Calculated properties

Crystal & Space group & Case & Theory & Remark & Result & measured \\
\hline
Ba3Cu2O5 & Immm, No. 71 & - & r²SCAN+U & - & formation energy per atom -2.09 eV/atom & - \\
PrFeCo4 & P-6m2, No. 187 & - & r2SCAN & - & average interband ε2 from 800 to 2500 nm 54.2; volume-normalized absorption cross-section of a small spherical particle in water, averaged over λ = 700–1350 nm 4.3 μm² per μm³; volume-normalized absorption cross-section of a small spherical particle in water, averaged over λ = 400–700 nm 14.5 μm² per μm³ & - \\
SrPrCuGaO5 & Cc, No. 9 & - & r2SCAN & 4f moments left out & net magnetic moment μ 0.00 μB/atom & - \\
Ti6PdIn & Pm-3 & - & r2SCAN & - & volumetric mass density 6.20 g/cm3; signed distance to the hull of all other phases (positive above) 26 meV atom⁻¹; cohesive energy (E_coh) 4.56 eV/atom; total DOS at the Fermi energy 1.05 per eV per atom & - \\
Mg2Si & Fm-3m, No. 225 & - & r2SCAN & - & formation energy per atom -0.20 eV/atom & formation enthalpy -67 kJ/mol, or -0.23 eV/atom \\
Nb3S2 & I4/mmm, No. 139 & - & rev-vdW-DF2 & - & atomic volume 17.1 Å3/atom & - \\
ordered CdSe0.25S0.75 & Pmn21, No. 31 & - & HSEsol, of the electrons alone, at long wavelengths & - & Δn 0.018; refractive index n 2.333 & CdSe0.25S0.75 (alloy, P63mc): refractive index 2.32 (film, transmission) \\
ordered In0.5Al0.5Sb & P-4m2, No. 115 & - & G0W0 with spin-orbit coupling & - & computed Eg 1.08 eV & - \\
Li4TiO4 & Cmcm, No. 63 & - & r2SCAN & - & bulk elastic modulus 87 GPa & - \\
Cd(H2PO2)2 & C2/c & - & r²SCAN, of the electrons alone, at long wavelengths & - & Δn 0.046; refractive index n 1.652 & - \\
Mg(OH)F & Pnma & (100) surface & r²SCAN+rVV10 & - & surface energy γ 0.93 J m⁻² & - \\
Sn(OH)Cl & C2/m & - & r²SCAN+rVV10 & - & net magnetic moment μ 0.00 μB/atom & - \\
LaAuSn & P63mc, No. 186 & - & r²SCAN+rVV10 & - & volumetric mass density 9.71 g/cm3; signed distance to the hull of all other phases (positive above) -78 meV atom⁻¹; cohesive energy (E_coh) 4.80 eV/atom; total DOS at the Fermi energy 0.09 per eV per atom & - \\
HfNi4As2 & P42/mnm & - & r2SCAN & - & atomic volume 13.0 Å3/atom & - \\
ilmenite-type MnGeO3 & R-3 & - & an independent-particle absorption spectrum (r²SCAN, shifted to HSE06's gap) & - & computed offset of the absorption edge above Eg 0.56 eV; Δn(589 nm) 0.022; optical constant n at 589 nm 1.98 & MnGeO3 (orthopyroxene (enstatite type), Pbca): refractive index 1.833 (single crystal, at 589 nm, middle principal value) \\
Zn3InAlO6 & R3m & - & r2SCAN & - & volumetric mass density 5.72 g/cm3; signed distance to the hull of all other phases (positive above) 34 meV atom⁻¹; cohesive energy (E_coh) 4.53 eV/atom & - \\